Ga₄NP₃ [P4̄m2] was studied in PBE0@PBE, where its calculated min. direct gap equals 1.921 eV.

β-gallium(III) oxide [C2/m] was studied in HSE06@PBE, where its calculated band-gap energy equals 3.7 eV. In the lab, it shows a band gap of 4.9 eV (direct).

A free-standing 2D crystal of SbScSe₂Te (+0.5% biaxial strain in its plane) was studied in hybrid DFT (HSE06), where its calculated band-gap energy equals 1.1 eV.

Within DFT-PBE, As₂B₇N₂P₃ [Imm2] is found to have an atomic volume of 11 A^3/atom.

W2MoSi6 [C222] (+1.6% biaxial strain in the (100) plane, other dimensions held) was studied in DFT (r2SCAN), where its ⟨d_NN⟩ equals 2.592 Å, its shortest Mo–X distance (X in the first shell) equals 2.601 Å and its maximum first-shell bond length around molybdenum equals 2.722 Å.

A free-standing 2D crystal of S₄SnZr (+0.5% biaxial strain in its plane) was studied in HSE06@PBE, where its CBM depth below vacuum equals 6.0 eV.

TaWS4 [P-6m2] (on the lattice of TaWSe4) was studied in rev-vdW-DF2, where its density of states within about 0.2 eV of the Fermi energy equals 0.425 states/eV per atom.

Within DFT (r2SCAN), SrSi6N8 [Imm2] (-4.5% uniaxial strain along [001]) is found to have a unit-cell parameter a of 7.954 Å, a b-axis length of 9.361 Å, a cell length c of 4.596 Å, a mass density of 3.574 g/cm3, a ⟨d_NN⟩ of 1.763 Å and a shortest Si–X distance (X in the first shell) of 1.674 Å. Experiment gives SrSi6N8 (Imm2) a = 7.855, b = 9.26, c = 4.801 Å (diffraction, on the paper's own axes).